[r2SCAN+rVV10] Tl2In2SeS3 (P-3m1): atomic volume = 24.5 A^3/atom
[DFT-r2SCAN] Zn2TaN3 (Cmc21): atomic volume = 12.6 A^3/atom
[DFT-r2SCAN] PdAuBe (P4mm): atomic volume = 13.3 A^3/atom
[DFT-r2SCAN] AgScS2 (C2): atomic volume = 19.8 A^3/atom
[DFT-r2SCAN] Cs2Nb3ReO12 (Cm), no spin: atomic volume = 15.9 A^3/atom
[DFT-PBEsol] TaSiTe (P4/nmm): atomic volume = 20.6 A^3/atom
[DFT-r2SCAN] NaRhP (P4/nmm): atomic volume = 17.5 A^3/atom
[r2SCAN+rVV10] RaHgO2 (R-3m): atomic volume = 25.2 A^3/atom
[DFT-r2SCAN] Sr2PdTiO6 (P63/mmc): atomic volume = 12.3 A^3/atom
[r2SCAN+rVV10] CsNaAsH (P3m1): atomic volume = 28.4 A^3/atom
[r2SCAN+rVV10] NaSn4(PO4)3 (R3c): atomic volume = 15.5 A^3/atom [experiment: volume = 16.06 Å³/atom (293 K, diffraction)]
[DFT-r2SCAN] SnTaS2 (P63/mmc): atomic volume = 21.0 A^3/atom [experiment: volume = 20.49 Å³/atom (diffraction)]
[DFT-PBEsol] SrCa2Bi2 (P-3m1): atomic volume = 36.8 A^3/atom
[r2SCAN+rVV10] RbNaZnTe2 (Cccm): atomic volume = 33.1 A^3/atom
[DFT-r2SCAN] lithium tetrachlorogallate (LiGaCl4) (I-4): atomic volume = 27.0 A^3/atom
[r2SCAN+rVV10] KAg5Se (P-3): atomic volume = 22.6 A^3/atom